* monoclinic Sn5Ge3 (space group #8), uniaxial strain ∥ [010]: +3%: DFT (r2SCAN) unit-cell parameter a 16.21 angstrom, cell parameter along the b axis 4.535 angstrom, lattice parameter c 7.556 angstrom, theoretical density 5.455 g/cm3, nearest-neighbor distance averaged over all atoms 2.649 angstrom, smallest first-neighbour distance of tin 2.650 angstrom
* orthorhombic Si2GeO6 (space group #21), biaxially strained by -1.5% in the (100) plane: DFT (PBE) E_strained − E_unstrained 3.305 meV/atom, average in-plane stress (tensile positive) -2.373 GPa
* rock salt LiI: DFT (PBEsol) relative permittivity ε_r (electronic contribution, averaged over directions) 4.349, long-wavelength index of refraction (isotropic average) 2.086, birefringence (n_e − n_o) 0.000 [measured: electronic permittivity 3.8 (tabulated), refractive index 1.96 (NaCl type, single crystal, at 470 nm)]
* B2 MgAg (space group #221): DFT (PBE) mean atomic volume 18.5 Å3/atom [measured: volume 17.64 Å³/atom (diffraction)]
* 2H-AlN, (0001)-plane biaxial strain: +2%, cell clamped out of plane: DFT (PBE) E_strained − E_unstrained 12.58 meV/atom, average in-plane stress (tensile positive) 9.155 GPa
* monoclinic AlSb (space group #8), P1 starting geometry: DFT (PBEsol) enthalpy of formation 0.09 eV per atom [measured: AlSb (F-43m): formation enthalpy -12.034 kcal/mol (298 K)]
* fluorite HfH2 (space group Fm-3m): DFT (PBE) theoretical density 11.36 g/cm3, nearest-neighbor distance averaged over all atoms 2.047 angstrom, unit-cell parameter a 4.726 angstrom, average of the 8 shortest interatomic distances from the Hf site 2.047 angstrom [measured: HfH2 (tetragonal, I4/mmm): density 11.4 g/cm³ (298 K)]
* hexagonal AlB5N6 (space group #189): SevenNet-0 (machine-learned potential) (remark: doubtful: it includes the strain energy of another functional's geometry) enthalpy of formation -1.12 eV per atom
* CaPbF4 (space group P4/nmm): HSE06@PBE calculated minimum direct band gap 5.283 eV
* GaAlNBi (space group Pmm2): DFT (r2SCAN) density of states within about 0.2 eV of the Fermi energy 0.319 states/eV per atom, average Fermi velocity 7.796 10⁵ m/s
* tetragonal InAl2NP2 (space group #119): DFT (LDA) (remark: doubtful: the gap is so narrow that the bands may be inverted) hole conductivity effective mass (directional harmonic mean) 0.178 m₀
* ReMoTe4, sheet: DFT (LDA) electron work function 4.62 eV
* tetragonal SmHfSi (space group #139), pressure: 2 GPa: DFT (PBE) density of states within about 0.2 eV of the Fermi energy 3.001 states/eV per atom, spin polarization around the Fermi energy 76.56 %, largest local magnetic moment (spin contribution) 5.676 Bohr magnetons
* Cr2Fe2C (space group P4/mmm), +2% uniaxial strain along [001], other dimensions held: LAK (remark: doubtful: the average over energy may be far from the value at the Fermi level itself, and can even change the other way) density of states within about 0.2 eV of the Fermi energy 0.846 states/eV per atom
* WMo3Ag2Pt2 (space group Pmm2): PET-OMat-S (machine-learned potential) (remark: without LO-TO splitting) maximum zone-center phonon frequency (no LO-TO splitting) 228 cm^-1
* monoclinic Si3CGe2 (space group #8): SCAN (remark: doubtful: it includes the strain energy of another functional's geometry) enthalpy of formation 0.28 eV per atom
* trigonal Cu2CdSnO4 (space group #164), pressure: 5 GPa: hybrid DFT (HSE06) largest local magnetic moment (spin contribution) 0.212 Bohr magnetons
* tetragonal Na2LaBiSb (space group #129): DFT (PBEsol) enthalpy of formation -0.43 eV per atom
* monoclinic PbSi5Ge4C2 (space group #8), biaxially strained by +0.5% in the (001) plane: DFT (r2SCAN) density of states within about 0.4 eV of the Fermi energy 0.088 states/eV per atom, E_strained − E_unstrained 0.572 meV/atom, average in-plane stress (tensile positive) 1.041 GPa
* paratellurite (TeO2): DFT (PBE) mean atomic volume 15.7 Å3/atom [measured: volume 14.66 Å³/atom (diffraction)]
* tetragonal Na2S (space group #136): r2SCAN+D3(BJ) mean atomic volume 26.4 Å3/atom [measured: Na2S (Fm-3m): volume 23.39 Å³/atom (diffraction)]
* monoclinic TiSi2O6 (space group #5), biaxially strained by +1% in the (100) plane: DFT (r2SCAN) calculated minimum direct band gap 4.851 eV
* cubic Pb2TiReO6 (space group #225): DFT (PBEsol) enthalpy of formation -1.83 eV per atom
* 2H-WSSe (space group #186): DFT (LDA) mean atomic volume 18.2 Å3/atom
* rock salt InN, biaxially strained by -0.75% in the (001) plane: RPBE density of states within about 0.2 eV of the Fermi energy 0.016 states/eV per atom, E_strained − E_unstrained 1.227 meV/atom, average in-plane stress (tensile positive) -1.895 GPa
* orthorhombic ScIn2GaN4 (space group #65), uniaxial strain ∥ [001]: +0.75%: PET-OMat-S (machine-learned potential) mean atomic volume 12.0 Å3/atom
* cubic Li2PdAl (space group #216): MACE-MPA-0 (machine-learned potential) lowest zone-centre optic mode frequency (negative when imaginary) 194.0 cm^-1
* Zn2SeTe (space group P3m1), -0.75% biaxial strain in the (11-20) plane: PET-OMat-S (machine-learned potential) E_strained − E_unstrained 0.827 meV/atom, average in-plane stress (tensile positive) -0.668 GPa
* cubic AgCoF4 (space group #198): PBE+U enthalpy of formation -1.60 eV per atom
* orthorhombic Cs3RbCl4 (space group #65), Cmmm chemical order, 42% hetero-pairs: DFT (PBE) energy difference ΔE with respect to the Cmmm arrangement having 33% dissimilar-atom pairs 0.639 meV/atom
* rock salt SrTe (space group #225), biaxially strained by +1.5% in the (001) plane: DFT (PBEsol) hole conductivity effective mass (directional harmonic mean) 0.333 m₀, E_strained − E_unstrained 4.363 meV/atom, average in-plane stress (tensile positive) 1.279 GPa
* trigonal CdZnO2 (space group #156), pressure: 5 GPa: hybrid DFT (HSE06) calculated minimum direct band gap 1.483 eV